| formula | space group | case | theory | remark | result | observed |
|---|---|---|---|---|---|---|
| Al₈Cr₄Ho | No. 139 | (100) face | DFT (r2SCAN) | on the Al side of (100), next to Al and Cr | H₂ dissociated-state energy with the fragments next to each other (r2SCAN meta-GGA) -1.18 eV | - |
| OS₃Zn₄ | No. 215 | - | hybrid DFT (HSE06) | - | computed band-gap energy 2.29 eV | - |
| Ba₂Nb₂O₇ | No. 12 | - | DFT (r2SCAN) | - | separation between the self-trapped electron level and the bottom of the conduction band 1.84 eV; self-trapping energy of the electron polaron 0.58 eV; electron self-trapping energy at a metal or metalloid site 0.58 eV | - |
| Fe5Co4 | I4/mmm | - | DFT (r2SCAN) | - | Wulff shape elongation 1; Wulff shape flatness 1; weighted surface energy of the Wulff shape 2.715 J m-2; formation energy ΔE_f for a 5 nm crystallite 0.089 eV/atom; sphericity (Wulff construction) 0.96 | - |
| Ge₃Se₂Te | No. 8 | - | r2SCAN+D4 | - | E_form -0.13 eV/atom | - |
| huntite-type B₄Fe₃NdO₁₂ | - | - | r2SCAN+U | 4f moments left out | max. atomic moment 4.03 μ_B; net magnetization 0.00 T; energy of the lowest non-ferromagnetic order relative to the ferromagnetic state -20 meV per magnetic atom | - |
| Cu2BeGeS4 | I-4 | - | hybrid DFT (HSE06) | - | computed band-gap energy 2.36 eV | - |
| AlCo₂Ge₂ | No. 164 | - | DFT (r2SCAN) | - | volumetric mass density 7.28 g/cm^3; energy relative to competing phases 81 meV per atom; cohesive energy (E_coh) 4.34 eV/atom; Fermi-level density of states 0.34 per eV per atom | - |
| Ga₃PdZr₃ | No. 12 | - | DFT (r2SCAN) | - | Wulff shape elongation 1.09; Wulff shape flatness 1.05; Wulff area fraction of the main facet family 20 %; weighted surface energy of the Wulff shape 1.691 J m-2; formation energy ΔE_f for a 5 nm crystallite -0.480 eV/atom; sphericity (Wulff construction) 0.94 | - |
| ordered W₀.₂₅Mo₀.₇₅ | No. 225 | (110) face | DFT (r2SCAN) | - | r²SCAN adsorption energy of O -1.97 eV; r²SCAN adsorption energy of C 1.07 eV; difference in adsorption energies (C minus O) at the r²SCAN level 3.04 eV | - |
| CdHgOSe | No. 29 | - | DFT (r2SCAN) | - | shear elastic modulus 14 GPa; Young's modulus 39 GPa | - |
| KHf4S8 | R-3m | - | r2SCAN+rVV10 | - | E_form -1.83 eV/atom | - |
| C₂HfTa₃ | No. 164 | - | DFT (r2SCAN) | - | surface formation energy of the most favourable termination of the easiest face at the C-rich extreme 2.63 J m-2; work function Φ for the most stable facet and termination at the C-rich limit 4.76 eV | - |
| BiCTa₂ | No. 194 | - | DFT (r2SCAN) | - | E_form -0.14 eV/atom | - |
| Ni₅O₈ | No. 166 | - | r2SCAN+U+rVV10 | - | bulk elastic modulus 136 GPa | - |
| AsBa₈Bi₁₅O₄₈ | No. 149 | - | DFT (r2SCAN) | - | volume 17.3 A^3/atom | - |
| HfNTi₂ | No. 65 | - | DFT (r2SCAN) | - | shear elastic modulus 102 GPa; Young's modulus 251 GPa | - |
| CaCu₂Sn₂ | No. 129 | - | DFT (r2SCAN) | - | volume 21.0 A^3/atom | - |
| Al₄Si | No. 87 | point defect Nᵢ | DFT (r2SCAN) | - | single-atom nitrogen binding energy in the host 1.08 eV; change in cell volume induced by one extra nitrogen atom 12.9 Å^3; change in total magnetization of the cell upon insertion of one N atom 0.00 μ_B | - |
| rock-salt CeP | - | - | r2SCAN+rVV10 | - | volumetric mass density 5.55 g/cm^3; energy relative to competing phases -272 meV per atom; cohesive energy (E_coh) 5.68 eV/atom; Fermi-level density of states 1.22 per eV per atom | density = 5.56 g/cm³ (X-ray) |
| CrTi7O8(SO4)8 | P1 | - | DFT (r2SCAN) | - | shear elastic modulus 48 GPa; Young's modulus 112 GPa | - |
| CSi₃ | No. 115 | (101) face | DFT (r2SCAN) | - | r2SCAN molecular adsorption energy of CH₄ -0.06 eV | - |
| RbGaGeAs4 | Pnma | - | r2SCAN+rVV10 | - | volume 25.6 A^3/atom | - |
| Mo3C2 | R-3c | interstitial N | DFT (r2SCAN) | - | single-atom nitrogen binding energy in the host -0.06 eV; change in cell volume induced by one extra nitrogen atom 3.0 Å^3; change in total magnetization of the cell upon insertion of one N atom 0.00 μ_B | - |
| Ru₂ScZr | No. 225 | - | DFT (r2SCAN) | - | net spin moment 0.00 μB/atom | - |
| Ca₁₂Fe₈HfO₄₈Si₄Zr₇ | No. 2 | - | r2SCAN+U | - | volumetric mass density 4.34 g/cm^3; energy relative to competing phases 0 meV per atom | - |
| LuAgSb2 | P4/nmm | (103) surface | DFT (r2SCAN) | - | E_surf 0.68 J m-2 | - |
| Rh₂Te₂V | No. 55 | - | r2SCAN+rVV10 | - | max. atomic moment 1.52 μ_B; net magnetization 0.00 T; magnitude of the spin polarisation of the Fermi-level density of states 0.00 %; energy of the lowest non-ferromagnetic order relative to the ferromagnetic state -38 meV per magnetic atom | - |
| L21 AgAuZn₂ | - | (110) face | DFT (r2SCAN) | - | vacuum work function 4.72 eV | - |
| Sr2SnO4 | P42/ncm | - | r2SCAN+rVV10 | - | bulk elastic modulus 127 GPa | Sr2SnO4 (I4/mmm): bulk modulus = 122 GPa (powder, synchrotron XRD in a diamond anvil cell) |
| KFeMo2O8 | P-3m1 | - | r2SCAN+U | - | volume 16.5 A^3/atom | - |
| AgMg15Hf8O32 | Cm | - | DFT (r2SCAN) | - | volume 12.9 A^3/atom | - |